Computed values

L12 CrPt3 by r²SCAN+D4 => spin moment of Cr 3.12 μB, spin moment of Pt 0.05 μB [experiment: ordered moment 2.88 μB (for Cr, polarized neutron diffraction), ordered moment 0.27 μB (Cu3Au (L1_2) type, for Pt, 298 K, antiparallel to Cr moment, neutron diffraction)]